{"formula": "CaNb4", "sg": "P4/nmm", "case": "(001) surface", "xc": "GGA-PBE", "work function Φ [eV]": 2.66}
{"formula": "alpha-caesium chloride", "sg": "No. 221", "xc": "a fit to the RPA's screening (on r2SCAN's bands)", "range-separation parameter μ [Å⁻¹]": 1.27}
{"formula": "LuYF₆", "sg": "No. 174", "xc": "PBEsol ΔSCF, scaled to measurement", "first 4f-to-5d absorption energy E_abs of Ce(III) [eV]": 5.27, "emission energy E_em of the 5d → 4f transition of Ce³⁺ [eV]": 4.60}
{"formula": "AcIrGaSn₂", "sg": "No. 129", "xc": "BEEF-vdW", "formation energy [eV atom⁻¹]": -0.53}
{"formula": "Rh₆PbGe₄", "sg": "No. 187", "xc": "r²SCAN", "formation energy [eV atom⁻¹]": -0.45}
{"formula": "Hg5In5Sb6Te4", "sg": "P-4m2", "case": "(001) surface", "xc": "GGA-PBE", "surface energy per unit area [J m-2]": 0.13}
{"formula": "1.4-µm-thick Al₃GaAs₄ doped at 2×10¹⁶ cm⁻³", "xc": "PBE bands matched to HSE06, with golden-rule ionisation and PBE phonon scattering in an energy-diffusion equation", "field at which the hole impact ionization coefficient reaches 10⁴ cm⁻¹ [MV/cm]": 0.469}
{"formula": "solute Hf in host Cu (T = 400 °C, −0.5 GPa applied)", "xc": "GGA-PBEsol", "remark": "positive pressure is hydrostatic tension", "energy barrier for exchange [eV]": 0.270, "solute relaxation volume (ΔV_rel) [Å^3]": 10.5, "hopping attempt frequency [THz]": 3.18}
{"formula": "3C-aluminium nitride", "xc": "r2SCAN+rVV10", "calculated density [g/cm³]": 3.27, "ΔE vs. competing phases [meV atom⁻¹]": 24, "crystal binding energy relative to isolated atoms [eV atom⁻¹]": 5.92, "experimental value": "AlN (hexagonal, P63mc): cohesive energy = 5.8 eV per atom (atomization energy from thermochemical data at 298 K); AlN (point group 6mm, P63mc): density = 3.26 g/cm³"}
{"formula": "HfGaSb", "sg": "No. 139", "xc": "r²SCAN", "compression modulus [GPa]": 99}
{"formula": "Ac3Al3Si3O12N2", "sg": "C2", "xc": "r²SCAN", "magnetic moment [μ_B/atom]": 0.00}
{"formula": "Ba3V2O8", "sg": "R-3m", "xc": "G0W0 from r2SCAN", "minimum direct G0W0 band gap (r2SCAN starting point) [eV]": 6.34, "E_g,dir − E_g (G0W0 on r2SCAN) [eV]": 0.19, "experimental value": "optical gap = 4.0 eV (rhombohedral, fundamental absorption boundary, optical absorption)"}